Calculated properties

Mg5Sc6Al [Cmmm], neutral Sc vacancy (next to 1 Al, 7 Mg and 6 Sc), 36-atom cell, from the pure elements by r2SCAN meta-GGA → defect formation energy 1.64 eV
BaZrF6 [Cmme], (110) surface, 6.3 Å film by BEEF-vdW → electron affinity 2.08 eV
PbNbF6 [Fm-3m], (001) surface, 8.8 Å film by r2SCAN meta-GGA → work function 2.93 eV
CsNa2Bi [P-3m1], (0001) surface, 11.4 Å film by r2SCAN+SOC → ionization potential 1.44 eV
RbCaCl3 [P4/mbm, no. 127], (100)-oriented surface, 7.4 Å thin film by r2SCAN meta-GGA → surface energy 0.28 J/m²
La8AsSe4S3 [R-3m, no. 166], neutral vacant lanthanum site (next to 1 As, 2 S and 3 Se), 32-atom supercell by r2SCAN meta-GGA → density of states within about 0.4 eV of the Fermi level 0.468 states/eV per atom
CaPtSn [P-62m, no. 189], (10-10)-oriented surface, 12.7 Å thin film by PET-OMat-S (machine-learned potential) → surface energy 0.84 J/m²
MoIr2 [I41/amd, no. 141], (001)-oriented surface, 11.5 Å thin film by r2SCAN meta-GGA → work function 5.07 eV
Ta5W [P4/mmm, no. 123], (110)-oriented surface, 4.6 Å thin film by HSE06 hybrid DFT → work function 4.72 eV
BaMgSiS4 [P21/m, no. 11], substitutional antimony on the magnesium site, 1 out of 4 by DFT (PBEsol) → substitution energy 3.66 eV
SnS [P21/m, no. 11] by M06-SX → calculated band gap 0.87 eV [experiment: SnS (alpha-SnS, orthorhombic Pnma): band gap 1.05 eV]
AgF [P63/mmc, no. 194], neutral vacant fluorine site, 36-atom host supercell, F-rich regime by PET-MAD-S 1.6 (machine-learned potential) → defect formation energy 2.94 eV
WV3SeTe7 [Cm, no. 8], neutral vacant tellurium site (site 5 of 7), 36-atom cell, μi = μi(pure element) by DFT-LDA (remark: doubtful: it includes the strain energy of another functional's geometry) → defect formation energy 1.21 eV
CoAg3Al3 [R3m, no. 160] by r2SCAN meta-GGA → lattice constant a 2.857 Å, lattice constant c 46.35 Å, density 7.047 g/cm³, mean distance to the nearest neighbour 2.687 Å, shortest distance between two atoms 2.482 Å
MgYSn2 [P4/mmm, no. 123], neutral vacant magnesium site, 32-atom cell, μi = μi(pure element) by HSE06 hybrid DFT (remark: doubtful: it includes the strain energy of another functional's geometry) → defect formation energy 0.67 eV
Ca2Ga2O5 [Ima2, no. 46], substitutional cobalt on the gallium site (4-fold site), 25% Co doping by Hartree-Fock → net spin moment of the cell 4 μB, largest spin moment on one atom 3.545 μB
TlTe [C2/c, no. 15], substitutional zinc on the thallium site, 1 out of 16 by HSE06 hybrid DFT (remark: doubtful) → density of states within about 0.4 eV of the Fermi level 0.135 states/eV per atom
HfWTi2C4 [R-3m, no. 166], substitutional phosphorus on the carbon site (next to 3 Hf and 3 Ti), 1 out of 16 by r2SCAN-L (remark: doubtful: the cells may differ in a second way, such as a distortion that only some of them made, so their differences needn't come from the stated change) → density of states within about 0.4 eV of the Fermi level 0.230 states/eV per atom
ScRuSi [P-62m] by DFT (PBEsol) → density of states within about 0.4 eV of the Fermi level 0.321 states/eV per atom
Ta2Ru5As [Pbam], Nb substituting for Ta, 1 in 8 by r2SCAN meta-GGA → density of states within about 0.4 eV of the Fermi level 0.456 states/eV per atom
Ga3Al4P6As [R3m, no. 160] by HSE06 hybrid DFT → calculated widest gap near the Fermi level 1.826 eV, calculated gap between filled and empty levels 1.826 eV
Cs2In2As2S, (110) film, slab thickness of about 12 Å, indexed in the ordered cell, Cs atoms nearest the surface replaced with K by DFT-LDA → electron affinity 2.77 eV
RhAg2F8 [C2/m, no. 12], (100)-oriented surface, 4.8 Å thin film by HSE06 hybrid DFT (remark: doubtful) → work function 7.20 eV
Ni3Bi2Se2 [I213, no. 199] by HSEsol → density of states within about 0.4 eV of the Fermi level 0.228 states/eV per atom